Calculated properties

Formula; Symmetry; System; Functional; Remark; V/N [A^3/atom]; observed
A-lanthanum sesquioxide; -; -; PBEsol; -; 15.9; La2O3 (Ia-3): volume = 18.62 Å³/atom (diffraction)
C7Sn; Cm, no. 8; -; MACE-MPA-0 (machine-learned potential); -; 10.7; -
V3Ni; Pm-3n, no. 223; -; PBEsol; -; 12.3; -
Y2InGaO6; P-6m2; at 3 GPa; revPBE; -; 13.6; -
MgGa2C2; P-6m2, no. 187; -; PET-OMat-S (machine-learned potential); -; 13.9; -
Fe2PdMn; P3m1, no. 156; biaxially strained by -1% in the (0001) plane; PBEsol; "not the ground state; doubtful"; 11.4; -
Si2GeO6; C222; +2% biaxial strain in the (010) plane; rigid-ion Morse (force field); -; 15.1; -
Ba; Fm-3m; -; PET-OMat-S (machine-learned potential); -; 65.4; Ba (Im-3m): volume = 62.50 Å³/atom (5 K, diffraction)
Co2Pt3Si10; I4/mmm, no. 139; biaxially strained by -1.2% in the (001) plane; SevenNet-l3i5 (machine-learned potential); -; 14.5; -
GaAl2Sb3; I-4m2, no. 119; -; PBEsol; -; 29.1; -
γ′-tetranickel nitride; -; biaxially strained by +0.5% in the (110) plane; PBE; -; 10.5; -
Mg2SiGeO6; R3, no. 146; -; MACE-MPA-0 (machine-learned potential); -; 9.5; -
InAlO3; R3c, no. 161; biaxially strained by +1.5% in the (0001) plane; SevenNet-l3i5 (machine-learned potential); -; 10.8; -
AuGaSSe; I2_12_12_1, no. 24; -; PW91; -; 23.6; -
LaOBiSe2; P4/nmm, no. 129; -; r²SCAN+rVV10; -; 24.9; -
GeSi4C5; I-4m2, no. 119; -; PET-MAD-S 1.6+D3(BJ) (machine-learned potential); -; 10.5; -